rVV10 predicts that VW3Se5Te3 [P3m1] has an atomic volume of 23 Å3/atom.
PET-OMat-S (machine-learned potential) gives PbHgS2 [P3m1] an atomic volume of 28 Å3/atom.
HSE06 hybrid DFT predicts that Ta2AuAl [I4/mmm] has an atomic volume of 17 Å3/atom.
PET-MAD-S 1.6 (machine-learned potential) gives Ag2O [R-3m] (+1.2% (0001) biaxial strain) an atomic volume of 14 Å3/atom. As measured, unstrained Ag2O (Pn-3m) has a volume of 17.50 Å³/atom (diffraction).
r2SCAN+rVV10 gives Ba6MgPbO2 [Fm-3m] (+1% (001) biaxial strain) an atomic volume of 34 Å3/atom.
r2SCAN meta-GGA predicts that B2 CoFe [Pm-3m] (+3% biaxial strain in the (110) plane) has an atomic volume of 12 Å3/atom. Experiment gives unstrained CoFe (Pm-3m) a volume of 11.66 Å³/atom (diffraction).
DFT (PBEsol) predicts that ZnAlInS2Te2 [C2] has an atomic volume of 27 Å3/atom.
DFT (PBEsol) predicts that BiVCl6 [R-3] (+1% uniaxial strain parallel to [0001]) has an atomic volume of 24 Å3/atom.
r2SCAN meta-GGA gives rambergite (MnS) (at 2 GPa) (remark: not the ground state) an atomic volume of 22 Å3/atom. Measurements on MnS (F-43m) at ambient pressure find a volume of 21.95 Å³/atom (diffraction).
r2SCAN meta-GGA gives Ca2CuGa3Al4 [P-4m2] an atomic volume of 19 Å3/atom.
HSEsol+SOC predicts that CaAg6Sn2 [P4/mmm] has an atomic volume of 21 Å3/atom.
r2SCAN meta-GGA predicts that V7Ni [I4/mmm] has an atomic volume of 13 Å3/atom.
MEAM (force field) gives FeCo7 [Fm-3m] (-2% (001) biaxial strain) an atomic volume of 11 Å3/atom.
BEEF-vdW predicts that LaAu2 [Cmmm] has an atomic volume of 25 Å3/atom.
r2SCAN meta-GGA gives ordered Fe5Al0.5Ga2.5 [Immm] (remark: doubtful: it relaxed to a cell whose proportions differ from the given one's by over 8%) an atomic volume of 13 Å3/atom.
DFT (PBEsol) gives L12 LaSn3 [Pm-3m] an atomic volume of 26 Å3/atom. Experiment gives it a volume of 27.17 Å³/atom (diffraction).
DFT (PBEsol) predicts that MgCN2 [R-3m] (-1.5% (11-20) biaxial strain) has an atomic volume of 11 Å3/atom.
r2SCAN meta-GGA gives InGa6Sb5As2 [R3m] (+3% biaxial strain in the (0001) plane) an atomic volume of 29 Å3/atom.
DFT (PBEsol) gives Ti2HfMoC4 [C2/m] (-0.75% (001) biaxial strain) an atomic volume of 10 Å3/atom.
r2SCAN meta-GGA gives Sr4Pd2Au [R3m] (R3m site ordering, fraction of unlike pairs = 50%) an atomic volume of 30 Å3/atom.
PET-OMat-S (machine-learned potential) predicts that Ti2Mn2VNiAl2 [P-4m2] (remark: doubtful: it relaxed to a cell whose proportions differ from the given one's by over 8%) has an atomic volume of 14 Å3/atom.
r2SCAN meta-GGA gives PbZnSSe [R-3m] an atomic volume of 22 Å3/atom.
r2SCAN+rVV10 predicts that Y2CoWO6 [R-3] (NM calculation) has an atomic volume of 11 Å3/atom.
r2SCAN+D3(BJ) predicts that C8H6Se2 [P21/c] (at 4 GPa) has an atomic volume of 10 Å3/atom.
SevenNet-l3i5 (machine-learned potential) predicts that IrNi11 [P-62m] has an atomic volume of 11 Å3/atom.
DFT (PBEsol) predicts that TaCo3Si5 [I-4m2] has an atomic volume of 13 Å3/atom.
MACE-MPA-0+D3(BJ) (machine-learned potential) gives Mg2SnSiN4 [I-42m] (at 4.5 GPa) an atomic volume of 12 Å3/atom.
r2SCAN meta-GGA gives IrCo3Ni [Imm2] (+1% (010) biaxial strain) an atomic volume of 12 Å3/atom.
DFT (PBEsol) predicts that cubic LaAlO3 [Pm-3m] has an atomic volume of 11 Å3/atom. In the lab, it shows a volume of 11.11 Å³/atom (diffraction).
r2SCAN meta-GGA predicts that ScPb [Pnma] has an atomic volume of 25 Å3/atom.
r2SCAN meta-GGA gives Cd5OTe4 [I-4m2] (-3.6% uniaxial strain parallel to [001]) an atomic volume of 30 Å3/atom.
PET-OMat-S (machine-learned potential) predicts that galena (PbS) [Fm-3m] has an atomic volume of 27 Å3/atom. Measurements on it find a volume of 25.98 Å³/atom (200 K, diffraction).